First-principles data

formula & space group & case & expt. & theory & remark & result \\
\hline
NiAs-type CrSe & No. 194 & strained +5.4% in shear between [1-100] and [0001] & unstrained CrSe (P63/mmc): ordered moment = 2.9 μB (powder, for Cr, in the basal plane, neutron diffraction) & hybrid DFT (HSE06) & not the ground state & maximum local spin moment 3.940 μB \\
tetragonal Sr2RuSnO6 & No. 127 & - & - & DFT-PBEsol & - & formation energy per atom -2.1 eV atom⁻¹ \\
MoSeTe & - & nanosheet & - & DFT-PBE & - & workfunction 4.7 eV \\
In4Al2N3Sb3 & P3m1 & - & - & PET-OMat-S (machine-learned potential) & - & G_Hill 11.56 GPa; Young's modulus (Voigt–Reuss–Hill average) 32.38 GPa; elastic stiffness c11 62.58 GPa; elastic stiffness c12 39.08 GPa; elastic stiffness c13 57.92 GPa; elastic stiffness c33 101.9 GPa \\
Fe2Co3Ni3 & Pmc21 & - & - & DFT (LDA) & - & net spin moment 1.4 μB per atom \\
trigonal ordered Ga0.5Al0.5N & No. 156 & ordered, space group P3m1, 12% unlike pairs & - & SevenNet-0+D3(BJ) (machine-learned potential) & - & formation energy per atom -1.1 eV atom⁻¹ \\
trigonal PbCd5SeTe5 & No. 156 & - & - & DFT (LDA) & doubtful: it includes the strain energy of another functional's geometry & formation energy per atom -0.3 eV atom⁻¹ \\
orthorhombic WVMo2O8 & No. 47 & - & - & DFT (r2SCAN) & - & net spin moment 0.2 μB per atom \\
D022 NbAl3 & I4/mmm & +1.2% uniaxial strain along [001] & - & DFT-PBEsol & - & cell volume per atom 16 Å³ per atom \\
trigonal ordered Mg0.5Zn0.5O & No. 156 & - & - & RPBE & - & cell volume per atom 13 Å³ per atom \\
IrRuCl6 & - & nanosheet, +1% uniaxial strain along the shortest lattice vector & - & DFT-PBE & - & workfunction 5.9 eV \\
matlockite-type LaOCl & - & +4.5% biaxial strain parallel to (100) & - & WC & - & calculated Eg 4.0 eV \\
rhombohedral CaHgH3 & No. 161 & - & - & PET-MAD-S 1.6 (machine-learned potential) & - & formation energy per atom -0.1 eV atom⁻¹ \\
tetragonal SnVGe2 & No. 115 & - & - & DFT (LDA) & - & density of states within about 0.2 eV of the Fermi energy 0.792 states/eV per atom; spin polarization P close to the Fermi level 62.41 %; maximum local spin moment 0.755 μB \\
TaMo5 & Cmmm & +2% biaxial strain in the (001) plane & - & DFT-PBE & - & energy relative to the unstrained structure 18.52 meV atom⁻¹; average of the two in-plane principal stresses (tension taken as positive) 9.126 GPa \\
monoclinic Ca2BiTaO6 & No. 14 & - & - & DFT-PBE & - & formation energy per atom -2.4 eV atom⁻¹ \\
trigonal HfPd2Te4Se2 & No. 156 & +0.8% biaxial strain parallel to (0001) & - & vdW-DF-cx & - & density of states within about 0.2 eV of the Fermi energy 0.487 states/eV per atom \\
hexagonal WMoSe2Te2 & No. 187 & - & - & r²SCAN+D3(BJ) & - & me* 0.64 m₀ \\
hexagonal Mg2Ni & - & (10-10) in-plane biaxial strain of +1.5%, no out-of-plane cell relaxation & - & SCAN & - & density of states within about 0.4 eV of the Fermi energy 0.487 states/eV per atom \\
hexagonal GaP & No. 187 & - & GaP (F-43m): smallest direct gap = 2.74 eV (gap at the Γ point) & GW (G0W0@PBE) & - & calculated min. direct gap 1.736 eV \\
hexagonal ordered Sn0.5Si0.5C & No. 186 & - & - & DFT-PBEsol & - & density 5.439 g/cm³; average nearest-neighbor distance 1.951 Å; unit-cell edge length a 3.320 Å; unit-cell parameter c 10.92 Å; mean distance d_avg of the 4 nearest atoms from the Sn site 2.120 Å \\
TaP4 & P4/mmm & - & - & MACE-MPA-0 (machine-learned potential) & - & G_Hill 68.52 GPa; Young's modulus (Voigt–Reuss–Hill average) 173.3 GPa; highest Γ-point phonon frequency of the simulation cell 440.8 cm^-1; Hill-averaged Poisson ratio 0.265; speed of sound (longitudinal, polycrystalline) 5.952 km s⁻¹; transverse acoustic velocity vT in polycrystalline form 3.368 km s⁻¹ \\
monoclinic Sc3InAl2N6 & No. 8 & +1.5% biaxial strain parallel to (001) & - & DFT-PBEsol & doubtful & hole effective mass mh* harmonically averaged over directions 0.630 m₀ \\
Ca2V2O5 & Pbam & -2.4% uniaxial strain along [100] & - & DFT-PBE & not the ground state & unit-cell edge length a 5.170 Å; b 10.55 Å; unit-cell parameter c 3.908 Å; density 4.083 g/cm³; average nearest-neighbor distance 2.027 Å; shortest center-to-vertex distance in the O coordination polyhedron 1.923 Å \\